First-principles data

According to r²SCAN+SOC, the (110) MgScRhPt surface (F-43m) (8.9-Å-thick slab) has a calculated energy gap of 0.00 eV.
According to HSE06, the (100) surface of MoRh2Co (I4/mmm) (5.6 Å film) has a calculated energy gap of 0.00 eV.
According to HSE06, the (11-20) Ti3TaGa2C2 surface (P3m1) (6.1-Å-thick slab) has a calculated energy gap of 0.00 eV.
At the HISS level, the (100) AgSn5Sb4 surface (I4/mmm) (12.0-Å-thick slab) shows a calculated energy gap of 0.00 eV.
At the HSE06 level, the (100) Ca2Pt2Pd2P3 surface (I-4m2) (4.1-Å-thick slab) shows a calculated energy gap of 0.00 eV.
At the LDA level, the (110) Hf5CN4 surface (I4/mmm) (9.0-Å-thick slab) shows a calculated energy gap of 0.00 eV.
According to BLYP, CrMo2CN2 (P-6m2) has a calculated energy gap of 0.00 eV.
According to HSE06+D3, a two-dimensional structure of YI3 (yttrium triiodide) (R-3) (2L) has a calculated energy gap of 4.03 eV.
At the GW (G0W0 from PBEsol) level, a sheet of InBr3 (C2/m) (1 layer) shows a calculated energy gap of 5.52 eV.
At the PBEsol level, the (100) Ga4Al2AsSb5 surface (C2) (6.4-Å-thick slab) shows a calculated energy gap of 0.00 eV.
At the HSE06 level, In (P4132) shows a calculated energy gap of 0.00 eV. When In (I4/mmm) is measured, the band gap is 0 eV (a metal, no gap).
According to HISS+SOC, the (11-20) ordered Mg0.4Zn0.6Se0.4Te0.6 surface (R3m) (8.5-Å-thick slab) has a calculated energy gap of 2.88 eV.
According to PBEsol, the (11-20) LuTeH surface (P-6m2) (5.8-Å-thick slab) has a calculated energy gap of 0.90 eV.
According to HSE06, SrAl2Ge2O8 (P-3) has a calculated energy gap of 5.72 eV.
According to HSEsol, a (010)-oriented surface of FeNb2O6 (ferrous niobate) (C2/m) (7.5-Å-thick slab) has a calculated energy gap of 2.65 eV. In the lab, bulk FeNb2O6 (columbite, Pbcn) shows a band gap of 2.08 eV (Fe2+ to Nb5+ charge transfer).
According to PBEsol, the (001) surface of In2S2Se (C2/c) (11.9 Å film) has a calculated energy gap of 0.93 eV.